DFT results

formula & space group & system & method & result & measured \\
\hline
Ba2LaIrO6 & C2/m & -0.5% biaxial strain in the (001) plane & DFT-r2SCAN & cell parameter a 10.43 Å; b 6.006 Å; unit-cell edge length c 6.128 Å; crystallographic density D_x 7.412 g/cc; ⟨d_NN⟩ 2.176 Å; shortest center-to-vertex distance in the O coordination polyhedron 1.972 Å & - \\
BaSr3Pt4Te4 & C2/m & +0.5% uniaxial strain along [010] & DFT-r2SCAN & cell parameter a 19.39 Å; b 4.644 Å; unit-cell edge length c 7.974 Å; crystallographic density D_x 8.578 g/cc; ⟨d_NN⟩ 2.915 Å; shortest center-to-vertex distance in the Ba coordination polyhedron 3.482 Å & - \\
Zr2MnZn & P4/mmm & at 5 GPa & DFT-r2SCAN & cell parameter a 4.501 Å; unit-cell edge length c 3.269 Å; crystallographic density D_x 7.590 g/cc; ⟨d_NN⟩ 2.782 Å; shortest center-to-vertex distance in the Zr coordination polyhedron 2.782 Å; longest Zr–X distance (X = first-shell neighbor) 2.782 Å & - \\
Ta4Ir5Sb5 & I-4 & - & DFT-HSE06 & cell parameter a 9.691 Å; unit-cell edge length c 6.193 Å; crystallographic density D_x 13.10 g/cc; ⟨d_NN⟩ 2.600 Å & - \\
C9H8ClNO3 & P-1 & at 3 GPa & HSE06+D3 & cell parameter a 6.301 Å; b 7.058 Å; unit-cell edge length c 10.41 Å; crystallographic density D_x 1.768 g/cc; ⟨d_NN⟩ 1.162 Å; shortest center-to-vertex distance in the N coordination polyhedron 1.269 Å & C9H8ClNO3 (P-1): a = 6.796, b = 7.386, c = 10.817 Å (single crystal, 120 K, single-crystal X-ray diffraction, on the paper's own axes) \\
Gd3S2F4 & I4/mmm & -3% uniaxial strain along [001] & DFT-PBEsol & cell parameter a 3.903 Å; unit-cell edge length c 18.76 Å; crystallographic density D_x 7.112 g/cc; ⟨d_NN⟩ 2.484 Å; shortest center-to-vertex distance in the Gd coordination polyhedron 2.333 Å; longest Gd–X distance (X = first-shell neighbor) 2.816 Å & - \\
GaAl3B2N6 & P3m1 & at 10 GPa & DFT-r2SCAN & cell parameter a 2.916 Å; unit-cell edge length c 14.29 Å; crystallographic density D_x 4.045 g/cc; ⟨d_NN⟩ 1.705 Å & - \\
CaSnS3 & Pm-3m & at 12 GPa & DFT-r2SCAN & cell parameter a 4.745 Å; crystallographic density D_x 3.962 g/cc; ⟨d_NN⟩ 2.569 Å; average distance from the Ca site to its 12 nearest neighbors 3.355 Å & - \\
Ti3Rh6Fe2Co & C2/m & - & DFT-PBEsol & cell parameter a 8.991 Å; b 5.398 Å; unit-cell edge length c 6.488 Å; crystallographic density D_x 9.844 g/cc; ⟨d_NN⟩ 2.595 Å; β angle of the conventional unit cell 93.45 degrees & - \\
B4N2PSb & Cm & - & DFT-r2SCAN & cell parameter a 13.46 Å; b 2.669 Å; unit-cell edge length c 5.354 Å; crystallographic density D_x 4.022 g/cc; ⟨d_NN⟩ 1.643 Å; β angle of the conventional unit cell 105.9 degrees & - \\
C8H6N2S6 & P21/c & at 0.5 GPa & HSE06+D3 & cell parameter a 4.117 Å; b 9.901 Å; unit-cell edge length c 14.66 Å; crystallographic density D_x 1.800 g/cc; ⟨d_NN⟩ 1.347 Å; shortest center-to-vertex distance in the C coordination polyhedron 1.086 Å & C8H6N2S6 (P21/c): a = 4.046, b = 9.986, c = 14.858 Å (single crystal, 150 K, single-crystal X-ray diffraction, on the paper's own axes) \\
NiAg5In4 & C2/m & - & DFT-r2SCAN & cell parameter a 17.95 Å; b 4.150 Å; unit-cell edge length c 5.576 Å; crystallographic density D_x 8.558 g/cc; ⟨d_NN⟩ 2.692 Å; β angle of the conventional unit cell 99.06 degrees & - \\